revPBE gives Al5CuTaW (space group No. 123) (remark: doubtful: it includes the strain energy of another functional's geometry) a formation energy from the elements of -0.14 eV per atom.
PBE gives CrB-type niobium monoboride a formation energy from the elements of -0.82 eV per atom.
PET-MAD-S 1.6 (machine-learned potential) predicts that HfZrW2N4 (space group I-4m2) has a formation energy from the elements of -0.83 eV per atom.
r2SCAN gives Cu2NbTi (space group No. 47) a formation energy from the elements of 0.02 eV per atom.
PBE gives TiWN (space group P3m1) a formation energy from the elements of -0.77 eV per atom.
PBEsol gives MgAgSb (magnesium silver antimonide) (space group No. 216) a formation energy from the elements of -0.26 eV per atom.
MACE-MPA-0 (machine-learned potential) predicts that Ag7Li (space group No. 225) has a formation energy from the elements of -0.07 eV per atom.
TPSS gives Al2GaAsSb2 (space group No. 119) (remark: doubtful: it includes the strain energy of another functional's geometry) a formation energy from the elements of -0.22 eV per atom.
PBEsol predicts that GaB2N2P (space group No. 156) has a formation energy from the elements of -0.46 eV per atom.
PBEsol predicts that IrRuGeSi (space group No. 99) has a formation energy from the elements of -0.36 eV per atom.
PBEsol predicts that Nb2TaN3 (space group No. 187) has a formation energy from the elements of -1.33 eV per atom.
MACE-MPA-0+D3(BJ) (machine-learned potential) gives Al3BN2P2 (space group No. 115) a formation energy from the elements of -0.84 eV per atom.
PET-MAD-S 1.6 (machine-learned potential) predicts that GaB3P4 (space group No. 215) has a formation energy from the elements of -0.30 eV per atom.
PBEsol predicts that NbTiTaN3 (space group No. 107) has a formation energy from the elements of -1.40 eV per atom.
LDA gives TiSb2 (titanium diantimonide) (space group No. 140) (remark: doubtful: it includes the strain energy of another functional's geometry) a formation energy from the elements of -0.48 eV per atom.
SCAN gives VTa2TiC4 (space group No. 123) (remark: doubtful: it includes the strain energy of another functional's geometry) a formation energy from the elements of -0.71 eV per atom.
SCAN predicts that vacancy-ordered double perovskite cesium hexachlorostannate (remark: doubtful: it includes the strain energy of another functional's geometry) has a formation energy from the elements of -1.78 eV per atom.
PET-OMat-S (machine-learned potential) predicts that MoWC (space group No. 109) has a formation energy from the elements of -0.01 eV per atom.
LDA gives wurtzite aluminum nitride (space group No. 186) (remark: doubtful: it includes the strain energy of another functional's geometry) a formation energy from the elements of -1.78 eV per atom. Experiment gives it a formation enthalpy of -318.6 kJ/mol (hexagonal).
AM05 gives A15 Nb3Sn (space group Pm-3n) (remark: doubtful: it includes the strain energy of another functional's geometry) a formation energy from the elements of -0.22 eV per atom. In the lab, NbSn0.3333 (alloy, Pm-3n) shows a formation enthalpy of -21.59 kJ/mol (298 K, Knudsen effusion mass spectrometry at high temperature).
PBEsol gives Hf2TaC3 (space group No. 164) a formation energy from the elements of -0.93 eV per atom.
WC predicts that TiSiO4 (titanium orthosilicate) (space group No. 119) has a formation energy from the elements of -3.05 eV per atom.
revPBE gives ordered Ta0.5Nb0.5N (space group No. 187) (2 + 2 superlattice) (remark: doubtful: it includes the strain energy of another functional's geometry) a formation energy from the elements of -1.21 eV per atom.
PET-MAD-S 1.6 (machine-learned potential) predicts that ordered AlAs0.25P0.75 (space group No. 115) has a formation energy from the elements of -0.70 eV per atom.
LDA predicts that LiCuGa2Te4 (space group I-4) has a formation energy from the elements of -0.41 eV per atom.
PET-MAD-S 1.6 (machine-learned potential) gives ordered Sc0.5In0.5N (space group No. 115) a formation energy from the elements of -0.98 eV per atom.
LDA gives AlIn2P3 (space group No. 119) (remark: doubtful: it includes the strain energy of another functional's geometry) a formation energy from the elements of -0.33 eV per atom.
PBEsol gives CuRhWTi (space group No. 99) a formation energy from the elements of -0.15 eV per atom.
PBEsol gives HfTiN2 (space group P4/nmm) a formation energy from the elements of -1.87 eV per atom.
LDA+SOC predicts that cubic Laves phase Pt2Ca (remark: doubtful: it includes the strain energy of another functional's geometry) has a formation energy from the elements of -0.94 eV per atom.
PBEsol predicts that AuZn2 (space group Fm-3m) has a formation energy from the elements of -0.10 eV per atom.
LDA gives L10 IrNb a formation energy from the elements of -0.53 eV per atom.